First-principles data

monoclinic cobalt phosphoselenide (CoPSe) (P21/c), silicon-on-phosphorus substitution (Si_P), 1 out of 8 by DFT-r2SCAN -> cell length a 5.797 Å, b-axis length 5.590 Å, c lattice constant 5.742 Å, mean distance between the dopant and its 4 nearest neighbours 2.302 Å, relative change in mean atomic volume 0.138 %
Sr3BeN2O (P4/mmm) by DFT-r2SCAN -> cell length a 3.771 Å, c lattice constant 8.461 Å
pyrite-type iridium oxide, titanium-on-iridium substitution (Ti_Ir), 1 out of 16 by DFT-r2SCAN -> cell length a 4.880 Å, mean distance between the dopant and its 6 nearest neighbours 1.987 Å, relative change in mean atomic volume -0.069 %
BaTb2PdO5 (P4/mbm) by DFT-PBEsol -> cell length a 6.505 Å, c lattice constant 5.837 Å [measured: a = 6.575, c = 5.856 Å (diffraction)]